DFT results

CoNi (Pmma), at 20 GPa
functional: HSE06
DOS near E_F (about ±0.2 eV): 0.340 states/eV per atom
spin polarisation near the Fermi level: -43.94 %
maximum spin magnetic moment on a single atom: 2.136 Bohr magnetons
lab value: CoNi (alloy, Fm-3m) at ambient pressure: ordered moment = 1.8 μB (for Co, neutron diffuse scattering)

ordered Al2Sn0.5Si0.5Se (I-4)
functional: PET-OMat-S (machine-learned potential)
average volume per atom: 25.8 Å³ per atom

ordered Cs2Na0.5Li0.5BP2 (Cm)
functional: evGW0@r2SCAN
calculated lowest direct band-gap energy E_dir: 3.430 eV
median optical transition energy: 6.155 eV

Sn3MgPbSe2Te3 (Amm2), under biaxial strain of +1% in the (001) plane
functional: TASK
calculated electronic band gap: 0.79 eV

orthorhombic antiperovskite Sr3SiO, shear strain of +4.5% between the [010] and [001] directions
functional: PBEsol0
calculated electronic band gap: 1.34 eV
lab value: Sr3SiO (Pnma): optical gap = 0.84 eV (from a Tauc plot for a direct gap, at room temperature, by diffuse reflectance, on a pressed powder)

Sn3HfSSe7 (P3m1)
functional: SevenNet-l3i5+D3(BJ) (machine-learned potential)
softest optical mode frequency at q = 0 (negative if unstable): 15.09 cm^-1

WTl4O5 (I4)
functional: AM05
remark: doubtful
orientationally averaged effective hole mass (harmonic average): 0.816 m₀

PtCo2W (P4/mmm)
functional: rSCAN
remark: doubtful: the average over energy may be far from the value at the Fermi level itself, and can even change the other way
DOS near E_F (about ±0.2 eV): 0.945 states/eV per atom

In4Se5S3 (Cm), Cm order with 52% unlike pairs
functional: rVV10
formation energy per atom: -0.40 eV/atom

WC-type niobium nitride (P-6m2), shear strain of +0.75% between the [1-100] and [0001] directions
functional: CHGNet 0.3.0 (machine-learned potential)
strain energy per atom: 0.132 meV/atom
shearing stress (τ): 0.466 GPa

Mg8SSe7 (P3m1), -3% biaxial strain in the (0001) plane
functional: vdW-DF-C09
calculated electronic band gap: 2.78 eV

GaTl3Ni4Mn4Nb4 (P-43m)
functional: PBEsol
remark: not the ground state
total magnetic moment per atom: 0.39 Bohr magnetons per atom

MoVP2 (P63/mmc), at the lattice parameters of MnMoP2
functional: r²SCAN
calculated electronic band gap: 0.00 eV

PbZr3C (Cmcm), under biaxial strain of +1.6% in the (010) plane
functional: PET-OMat-S (machine-learned potential)
average volume per atom: 19.8 Å³ per atom

niggliite (SnPt)
functional: PBEsol
DOS near E_F (about ±0.2 eV): 0.364 states/eV per atom
mean magnitude of the group velocity on the Fermi surface: 9.804 10⁵ m/s
polycrystalline shear modulus in the Voigt-Reuss-Hill approximation: 47.69 GPa
Hill-averaged Young's modulus: 129.2 GPa
elastic modulus C11: 186.9 GPa
elastic modulus C12: 136.7 GPa

Ru5Rh (Cmmm)
functional: HSE06
DOS near E_F (about ±0.2 eV): 0.761 states/eV per atom
polycrystalline shear modulus in the Voigt-Reuss-Hill approximation: 233.3 GPa
Hill-averaged Young's modulus: 572.1 GPa
ν_H: 0.226
polycrystalline longitudinal sound velocity: 7.213 km s⁻¹
transverse acoustic velocity v_T in polycrystalline form: 4.290 km s⁻¹

Cr2FeNaO8 (C2/m)
functional: r²SCAN
formation energy per atom: -1.78 eV/atom

NiCoSi (P4/nmm), on the lattice of RuCoSi
functional: PBEsol
DOS near E_F (about ±0.2 eV): 1.116 states/eV per atom
spin polarisation near the Fermi level: -35.33 %
polycrystalline shear modulus in the Voigt-Reuss-Hill approximation: 23.86 GPa
Hill-averaged Young's modulus: 68.05 GPa
elastic modulus C11: 198.8 GPa
elastic modulus C12: 110.2 GPa

Ir2SrSi2 (I4/mmm), under uniaxial strain of -1.5% in the [100] direction
functional: TASK
DOS near E_F (about ±0.2 eV): 0.223 states/eV per atom

Zr2CdC (P63/mmc)
functional: HSE06
remark: without LO-TO splitting
maximum zone-center phonon frequency (no LO-TO splitting): 580 cm^-1

Ga3In3S2Te4 (Cm)
functional: r²SCAN
remark: doubtful: it includes the strain energy of another functional's geometry
formation energy per atom: -0.48 eV/atom

VReFe4 (F-43m)
functional: SevenNet-0 (machine-learned potential)
polycrystalline shear modulus in the Voigt-Reuss-Hill approximation: 82.65 GPa
Hill-averaged Young's modulus: 230.2 GPa
elastic modulus C11: 414.8 GPa
elastic modulus C12: 328.1 GPa
elastic modulus C44: 127.1 GPa
ν_H: 0.393

GeSn6C (Amm2)
functional: MS0
DOS near E_F (about ±0.2 eV): 0.282 states/eV per atom

HgZnCd4Se5Te (Cm), under uniaxial strain of -3% in the [001] direction
functional: PBEsol
strain energy per atom: 3.204 meV/atom
uniaxial stress (+ tensile, − compressive): -1.129 GPa